PET-OMat-S+D3(BJ) (machine-learned potential) predicts that CdZn3S2Se2 [P3m1] has a shear modulus (Hill average) of 24.84 GPa, a Young's modulus (Hill average) of 65.89 GPa, an elastic constant C11 of 94.38 GPa, an elastic constant C12 of 48.05 GPa, an elastic constant C13 of 40.90 GPa and an elastic constant C33 of 122.9 GPa.
AM05 gives a (010)-oriented surface of TiHfSi₂ [P2₁/m, No. 11] (film thickness 5.5 Å) a density of states within about 0.2 eV of the Fermi level of 0.543 states/eV per atom.
r2SCAN gives Sb substituting for Te (site 4 of 5) in W2Mo2Te5SSe2 [Cm] (1 in 10) (remark: doubtful: the moment doesn't fit the electron count, so bands are partly filled on this k-mesh) a net spin moment of the cell of 0.874 μB and a largest spin moment on one atom of 0.114 μB.
PBEsol gives a (010)-oriented surface of Ga₅P₂As₃ [Cm, No. 8] (film thickness 5.9 Å) a mean distance to the nearest neighbour of 2.383 Å, a distance between the film's outermost nuclei of 4.496 Å and a shortest distance between two atoms of 2.324 Å.
MS2 predicts that a hafnium atom occupying an indium lattice site (site 1 of 2) in GaInP₂ [Cm, No. 8] (doped with 16.7% hafnium) has a calculated gap between filled and empty levels of 0.000 eV.
When Ga0.25Al0.75As (alloy, F-43m) is measured, the band gap is 2.0 eV (300 K, indirect, Schottky barrier photoresponse). HSE06 predicts that Al₃GaAs₄ [Pm, No. 6] has a calculated band gap of 1.97 eV.
PBE predicts that S substituting for As in InGa2P2As [I-4m2] (1 in 5) has a substitution energy of 0.34 eV.
PBEsol gives the (10-10) surface of LiAuF6 [R-3] (4.3 Å film) an electron affinity of 7.52 eV.
Experiment gives Ti (P63/mmc) a volume of 17.66 Å³/atom (diffraction). MACE-MPA-0 (machine-learned potential) gives face-centered cubic Ti a volume of 17.4 Å³/atom.
PBE predicts that Ga substituting for Sn (site 2 of 2) in HgZn2Sn3P6 [P-4m2] (1 in 6) (remark: doubtful) has a net spin moment of the cell of 0.397 μB and a largest spin moment on one atom of 0.029 μB.
PBEsol gives Ga₅AlP₂As₄ [P1, No. 1] a density of 4.676 g/cm³, a mean distance to the nearest neighbour of 2.389 Å, a lattice constant a of 6.844 Å, a lattice constant b of 6.845 Å, a lattice constant c of 6.845 Å and a mean distance from Ga to its 4 nearest neighbours of 2.419 Å.
rSCAN predicts that a 2D slab of orthorhombic GeS (4-layer stack) (remark: doubtful) has a hole mass (harmonic mean over directions) of 2.012 m_e.